[GGA-PBEsol] Ge2BiSbTe5 (space group Cm), (0 1 0) facet, 12.1 Å thick film: calculated direct band gap = 0.518 eV
[r²SCAN] ScAl3N4 (space group P3m1), (11-20) surface, 8.0 Å film: calculated direct band gap = 2.946 eV
[HSE06@PBE] ordered InBr0.5I0.5 (space group Amm2): calculated direct band gap = 1.642 eV
[HSE06@PBE] BiGaO3 (space group C2/m), (0 0 1) facet, 13.8 Å thick film: calculated direct band gap = 3.238 eV
[GGA-PBE] HfZrNi2Sn2 (space group R3m): calculated direct band gap = 0.955 eV
[r²SCAN] InGa2Al2Sb5 (space group R3m), (11-20) surface, 4.5 Å film: calculated direct band gap = 1.597 eV
[r²SCAN] zinc-blende GaAs (space group F-43m), (110) surface, 22.0 Å film: calculated direct band gap = 1.203 eV; vs measured: bulk GaAs (sphalerite, F-43m): band gap 1.43 eV (at Γ)
[HSE06@PBE] ordered Mg0.5Zn0.5Te (space group Pmc2_1): calculated direct band gap = 2.314 eV
[HSE06@PBE] Li2NbBiO6 (space group R-3), (11-20) facet, 7.8 Å thick film: calculated direct band gap = 2.555 eV
[vdW-DF-C09] ordered W0.5Mo0.5O3 (space group Pm), two-dimensional crystal, 1 monolayer: calculated direct band gap = 1.948 eV
[RPBE] ZnSnO3 (space group C2/m), (100) surface, 12.6 Å film: calculated direct band gap = 0.716 eV; vs measured: bulk ZnSnO3 (R-3): optical gap 3.7 eV (at an unstated temperature, by optical absorption)
[rev-vdW-DF2] ordered Hf0.5Zr0.5O2 (space group C2/m): calculated direct band gap = 4.212 eV
[HSE] SnGeO4 (space group Cmmm): calculated direct band gap = 2.443 eV
[PBE+D3] SnSiO4 (space group P-421m): calculated direct band gap = 1.873 eV
[GGA-PBE] Si, (1 1 1) facet, slab thickness 15.8 Å, H-passivated: calculated direct band gap = 1.602 eV; vs measured: bulk Si (Fd-3m): smallest direct gap 3.4 eV (300 K)
[HSE] Y3C2Br (space group P-3m1): calculated direct band gap = 0.814 eV